Simulation summary

GaSm4SbS9 (Aea2, #41); DFT (PBEsol); lattice parameter a: 13.546 Å; length of lattice vector c: 14.144 Å; vs experimental value: a = 13.64, b = 13.983, c = 14.166 Å (293 K, diffraction, on the paper's own axes)
CoBr2 (P-3m1, #164); revPBE (remark: it relaxed far from the starting structure); lattice parameter a: 3.821 Å; length of lattice vector c: 8.459 Å; vs experimental value: a = 3.728 Å (CdI2 type)